AgPb₃ [Pm3̄m] by PBE → density 10.67 g cm⁻³, average distance from each atom to its closest neighbor 3.424 Å, lattice parameter a 4.842 Å, mean distance between the lead site and the 12 closest atoms 3.424 Å
Sr₂MnWO₆ [Fm3̄m], with the lattice vectors of Sr₂CuWO₆ by LDA (remark: doubtful: the cell isn't fully relaxed) → magnetic moment per atom 0.10 μ_B/atom
Ba2ZrSnO6 [Fm-3m], +1% biaxial strain in the (001) plane by PBE → strain-induced change in total energy 2.431 meV atom⁻¹, mean in-plane stress σ∥ (positive = tensile) 2.798 GPa
HfSb [Pm3̄m] by r2SCAN → mean atomic volume 22.0 Å3/atom
Ga₃AlN₃P [P3m1], +1.5% biaxial strain parallel to (0001) by PET-MAD-S 1.6 (machine-learned potential) → strain-induced change in total energy 4.908 meV atom⁻¹, mean in-plane stress σ∥ (positive = tensile) 3.905 GPa
pyrite-type PtP₂, +3% biaxial strain parallel to (001) by PET-OMat-S (machine-learned potential) → mean atomic volume 16.6 Å3/atom [experiment: unstrained PtP2 (Pa-3): volume = 15.40 Å³/atom (diffraction)]
Zr₂CoSi₂ [C2/m] by PBE → lattice parameter a 9.939 Å, cell parameter along the b axis 3.888 Å, c lattice constant 9.463 Å, β angle of the conventional unit cell 118.5 degrees
WSTe [R3m] by r2SCAN+rVV10 → calculated Eg (direct) 1.675 eV
PdS₂ [Pa3̄], with the lattice vectors of PdSe₂ by MACE-MPA-0 (machine-learned potential) → C11 8.99 GPa, C12 54.46 GPa, C44 27.08 GPa
MgZnO₂ [Cm], at a pressure of 12 GPa by LDA → average electron effective mass 0.28 m_e
Ti₂VWMn₄ [R3̄m] by LDA → near-Fermi-level density of states (DOS, window half-width ≈ 0.2 eV) 0.640 states/eV per atom, maximum local spin moment 0.000 μB
In3NAs2 [P3m1], on the lattice of In3NP2 by r2SCAN → near-Fermi-level density of states (DOS, window half-width ≈ 0.2 eV) 0.095 states/eV per atom
FeCoB₂ [P2₁/m], uniaxial strain ∥ [100]: +1% by PBE → lattice parameter a 3.999 Å, cell parameter along the b axis 3.000 Å, c lattice constant 5.254 Å, density 7.187 g cm⁻³, average distance from each atom to its closest neighbor 1.961 Å, shortest B–neighbor distance in the first coordination shell 1.808 Å
ZrPtS₄ [P2/m], +0.8% biaxial strain parallel to (100) by PBE+D3(BJ) → lattice parameter a 5.587 Å, cell parameter along the b axis 3.637 Å, c lattice constant 5.872 Å, density 5.776 g cm⁻³, average distance from each atom to its closest neighbor 2.452 Å, shortest Zr–neighbor distance in the first coordination shell 2.550 Å
Ba₂ZrTiO₆ [Fm3̄m] by PBE → lattice parameter a 8.242 Å, density 6.048 g cm⁻³, average distance from each atom to its closest neighbor 2.197 Å, shortest Ti–neighbor distance in the first coordination shell 2.003 Å, longest Ti–neighbour distance in the first coordination sphere 2.003 Å
Mg₂Zn₃O₅ [R3m], at a pressure of 2 GPa by vdW-DF2 → orientationally averaged effective hole mass (harmonic average) 0.852 m_e
NaLaSn₂O₆ [Fm3̄m], at a pressure of 12 GPa by MACE-MPA-0 (machine-learned potential) → enthalpy difference with respect to the P4/mmm structure 67.53 meV atom⁻¹
PbZrSe₂Te, two-dimensional structure by r2SCAN (remark: doubtful) → E_vac − E_VBM 6.24 eV
anatase TiO₂ [I4₁/amd] by PBEsol+U → calculated band-gap energy 2.50 eV [experiment: band gap = 3.2 eV (anatase)]
hcp Mg [P6₃/mmc], -1.5% biaxial strain parallel to (101̄0) by PET-OMAD-S (machine-learned potential) → lowest zone-centre optic mode frequency (negative when imaginary) 129.3 cm⁻¹
Pb₂CdAs₂ [Cmc2₁], +1.5% [100]/[001] shear strain by rev-vdW-DF2 (remark: doubtful) → average electron effective mass 0.34 m_e
Mo₄S₅Se₃ [P3m1], +1% biaxial strain parallel to (0001) by PBE+D3(BJ) → mean atomic volume 18.5 Å3/atom
InBPAs [Pmm2] by PBEsol → density 5.133 g cm⁻³, average distance from each atom to its closest neighbor 2.196 Å, lattice parameter a 3.582 Å, cell parameter along the b axis 3.694 Å, c lattice constant 5.661 Å, mean distance between the boron site and the 4 closest atoms 2.113 Å
CaI2 [Pnnm] by GW (G₀W₀@PBE) → calculated band-gap energy 5.51 eV [experiment: CaI2 (P-3m1): band gap = 6.0 eV]
BaSrTi₂O₆ [P4/mmm] by GLLB-SC → average electron effective mass 0.79 m_e
W₂SnMoSe₄Te₄ [Cm], -1% biaxial strain parallel to (100) by rev-vdW-DF2 → mean atomic volume 24.4 Å3/atom
TiWO5 [Amm2] by vdW-DF → near-Fermi-level density of states (DOS, window half-width ≈ 0.2 eV) 0.084 states/eV per atom
ThIrGa [P6̄2m] by LAK → near-Fermi-level density of states (DOS, window half-width ≈ 0.2 eV) 0.559 states/eV per atom
In₃GaTe₂Se₂ [C2], uniaxial strain ∥ [001]: -0.8% by r2SCAN → longest In–neighbour distance in the first coordination sphere 4.584 Å, average lateral strain 0.325 %
Ir₂PtNi [Pmmm] by LDA (remark: doubtful: it includes the strain energy of another functional's geometry) → enthalpy of formation 0.11 eV per atom
Hg5SSe3Te [Imm2] by PBE → calculated band-gap energy 0.00 eV
CdSc2O4 [Fd-3m] by LAK (remark: doubtful) → orientationally averaged effective hole mass (harmonic average) 0.996 m_e